crystal  symmetry  system  theory  volume per atom [Å3/atom]  measured
InAl3O6  Cm  -1% biaxial strain in the (001) plane  PBE+D3(BJ)  10.5  -
Pt3NiGeSi3  Pm  -  GGA-PBEsol  14.5  -
WMoS2Se2  P-6m2  +2.4% biaxial strain in the (0001) plane  MACE-MPA-0+D3(BJ) (machine-learned potential)  20.0  -
CHfPbSn  #25  -  LDA  22.3  -
HgSe₂Zn  #156  (10-10) biaxial strain, ε = +0.8%  TPSS  26.8  -
Ag4SnIn  R3  at 8 GPa  PET-MAD-S 1.6 (machine-learned potential)  17.8  -
cubic Rb₃Sb  #225  -  SCAN  42.7  -
AlLiO₆Zr₂  #25  -  SevenNet-l3i5 (machine-learned potential)  13.3  -
ZrTi3O8  C222  -  PBEsol+U  12.1  -
rock-salt zirconium nitride  #225  -  GGA-PBE  12.2  volume = 11.99 Å³/atom (diffraction)
Hg3Zn2SeTe4  R3m  -1.5% biaxial strain in the (0001) plane  PET-OMAD-S+D3(BJ) (machine-learned potential)  29.1  -
InMo₃Se₃  #176  under uniaxial strain of -3% in the [11-20] direction  LDA  20.3  -